DFT results

Within r2SCAN+SOC, BaCuAlSi2 (I-4m2) (+0.8% strain applied along the [001] axis) is found to have a volume of 19.9 A^3/atom.
Within HSE03, La2NiTe (R-3m) is found to have a volume of 29.8 A^3/atom.
Within r2SCAN+D3(BJ)-ATM, Nb2GaC MAX phase ((10-10) biaxial strain, ε = +1.6%) is found to have a volume of 14.6 A^3/atom.
Within GGA-PBEsol, Rb2PtF6 (Fm-3m) is found to have a volume of 17.6 A^3/atom.
Cd5SSe3Te (R3m) (+2.4% uniaxial strain along [11-20]) was studied in r²SCAN, where its volume equals 29.5 A^3/atom.
Ba2HfSe4 (I4/mmm) ((001) biaxial strain, ε = +0.5%) was studied in HSE, where its volume equals 31.4 A^3/atom.
C4N6 (Cmce) (at 6 GPa) was studied in r2SCAN+D3(BJ), where its volume equals 10.7 A^3/atom. In experiments on C4N6 (Cmce) at ambient pressure, the volume is 14.21 Å³/atom (150 K, diffraction).
Within MACE-MPA-0+D3(BJ) (machine-learned potential), Hf3Te2SH3Br3 (Cm) is found to have a volume of 19.5 A^3/atom.
Within GGA-PBEsol, InMnGaF6 (P312) (+3% biaxial strain in the (0001) plane) is found to have a volume of 16.6 A^3/atom.
Within r2SCAN+rVV10, SeS (P1) ((010) biaxial strain, ε = -1.5%) (remark: doubtful: it relaxed to a cell whose proportions differ from the given one's by over 8%) is found to have a volume of 25.6 A^3/atom.
Within r2SCAN+rVV10, RuGe2 (C2/m) (-0.5% strain applied along the [100] axis) is found to have a volume of 15.4 A^3/atom.
alpha-quartz SiO2 (P3221) ((0001) biaxial strain, ε = -1%) was studied in GGA-PBEsol, where its volume equals 12.6 A^3/atom. When unstrained SiO2 (P3221) is measured, the volume is 12.58 Å³/atom (298 K, diffraction).
SnSe2 (R-3m) (at 1.5 GPa) was studied in vdW-DF-cx, where its volume equals 25.6 A^3/atom. When SnSe2 (P-3m1) at ambient pressure is measured, the volume is 25.74 Å³/atom (diffraction).
Within r²SCAN, CsNa2Bi (Pmmn) (-1.5% uniaxial strain along [010]) is found to have a volume of 41.2 A^3/atom.
Within PET-MAD-S 1.6 (machine-learned potential), Ag2Zn2AlInSe6 (P1) is found to have a volume of 25.0 A^3/atom.
Within r²SCAN, NaAlTe2 (I-42d) is found to have a volume of 33.9 A^3/atom.